Computed values

crystal & space group & case & expt. & method & remark & result \\
\hline
SnO$_2$ (tin dioxide) & C2, #5 & ε$_{biax}$ = -1% in the (001) plane & - & GGA-PBEsol & - & energy relative to the unstrained cell 0.660 meV/atom; mean in-plane stress, positive in tension -0.271 GPa \\
potassium sodium chloride KNa$_2$Cl$_3$ & Immm, #71 & +3% [100] uniaxial strain, lateral dimensions fixed & - & HSEsol & - & computed band gap 6.17 eV \\
FeGeSi & Fmmm, #69 & ε$_{biax}$ = +3% in the (001) plane & - & GGA-PBEsol & - & volume 13.4 Å³ per atom \\
tungsten molybdenum oxide WMoO$_6$ & P2$_1$/m, #11 & ε$_{biax}$ = -0.75% in the (001) plane & - & rev-vdW-DF2 & - & energy relative to the unstrained cell 1.434 meV/atom; mean in-plane stress, positive in tension -2.346 GPa \\
thallium aluminum phosphide TlAl$_2$P$_3$ & I$\bar{4}$m2, #119 & - & - & HSE03 & - & computed band gap 1.59 eV \\
yttrium iridium gallium antimonide Y$_3$Ir$_2$Ga$_2$Sb$_2$ & C2/m, #12 & - & - & GGA-PBEsol & - & formation energy -0.77 eV per atom \\
cubic pyrochlore yttrium pyrogermanate & - & under uniaxial strain of -1.2% in the [111] direction & unstrained Y2Ge2O7 (P41212): volume 13.02 Å³/atom (diffraction) & GGA-PBE & - & volume 11.4 Å³ per atom \\
powellite (calcium molybdate) & - & ε$_{biax}$ = -1% in the (001) plane & unstrained CaMoO4 (I41/a): volume 12.99 Å³/atom (298 K, diffraction) & r2SCAN meta-GGA & - & volume 12.8 Å³ per atom \\
4H-silicon carbide & - & under uniaxial strain of -1% in the [11$\bar{2}$0] direction & - & GGA-PBEsol & - & mean transverse strain 0.153 % \\
AgNiAsCl & R3m & - & - & GGA-PBEsol & - & formation energy -0.14 eV per atom \\
InCuO & Cmme & - & - & revPBE & doubtful: it relaxed to a cell whose proportions differ from the given one's by over 8% & density of states within about 0.2 eV of the Fermi level 0.078 states/eV per atom \\
AuIn$_2$ intermetallic & Fm$\bar{3}$m, #225 & - & - & AM05 & - & lowest optical phonon at the zone centre (negative if imaginary) 121.5 cm⁻¹ \\
Li5Cl4Br & I4/mmm & - & - & PW91 & - & hole mass (harmonic mean over directions) 1.020 m_e \\
Pb$_2$CGe & P$\bar{4}$m2, #115 & - & - & PW91 & - & density of states within about 0.2 eV of the Fermi level 0.348 states/eV per atom; mean Fermi velocity 4.205 10⁵ m/s \\
InS (indium monosulfide) & C2/m, #12 & - & InS (orthorhombic, Pnnm): smallest direct gap 2.58 eV (single crystal, 10 K, optical absorption) & PBE+D3(BJ) & - & computed smallest direct gap 1.472 eV \\
D022 TaPd$_3$ & I4/mmm, #139 & - & - & GGA-PBEsol & - & resistivity times mean free path, ρλ (in the basal plane) 13.91 10⁻¹⁶ Ω m²; resistivity times mean free path, ρλ (along c) 16.83 10⁻¹⁶ Ω m² \\